P2N3Se (space group Cmc2_1, no. 36), no spin | r2SCAN+rVV10 | heat of formation: -0.02 eV per atom
Cr4B (space group P-4m2, no. 115), no spin | r²SCAN | V/N: 10.1 Å³ per atom
Pd7RhSe8 (space group P-4, no. 81) | r²SCAN | mass density: 7.67 g/cm³ | E_compound − E_competing phases: 51 meV atom⁻¹ | crystal binding energy relative to isolated atoms: 3.75 eV per atom | electronic DOS g(EF): 0.06 per eV per atom
Al2V2S5 (space group R-3m, no. 166) | r2SCAN+rVV10 | heat of formation: -1.25 eV per atom
CuGa3O6 (space group Pmna, no. 53) | r²SCAN | V/N: 10.8 Å³ per atom
LaCuSiTeS3 (space group P-1, no. 2), no spin | r2SCAN+rVV10 | heat of formation: -1.05 eV per atom
CuCoAuSe3 (space group Pm, no. 6) | r2SCAN+rVV10 (remark: the magnetic order is undecided) | net spin moment: 0.15 Bohr magnetons per atom
Mg3MnFe4Mo4O16 (space group P2) | r2SCAN+U (remark: the magnetic order is undecided) | net spin moment: 0.00 Bohr magnetons per atom
RbAlSiTe4 (space group I222, no. 23) | r²SCAN | bulk modulus B: 12 GPa
LiAlH4 (lithium alanate) (space group Pnc2, no. 30) | r²SCAN | bulk modulus B: 42 GPa
ScTaB4 (space group Immm, no. 71) | r²SCAN | G: 256.4 GPa | tensile modulus: 579 GPa
MoNSeO7 (space group P-1) | r2SCAN+rVV10 | net spin moment: 0.00 Bohr magnetons per atom
BaCoPtO4 (space group P1) | r2SCAN+U | max. atomic moment: 2.37 Bohr magnetons | Js: 0.00 T | energy gain of the FM state over the most stable alternative spin configuration: -48 meV per magnetic atom
Si3B4 (space group P-1) | r²SCAN | mass density: 2.44 g/cm³ | E_compound − E_competing phases: 74 meV atom⁻¹ | crystal binding energy relative to isolated atoms: 5.50 eV per atom | electronic DOS g(EF): 0.05 per eV per atom
AuGaSiO5 (space group C2/m, no. 12) | r2SCAN+rVV10 | net spin moment: 0.00 Bohr magnetons per atom
S (elemental sulfur) (space group P2_12_12, no. 18) | rev-vdW-DF2 | V/N: 26.0 Å³ per atom; vs experimental value: S (Fddd): volume = 25.76 Å³/atom (298 K, diffraction)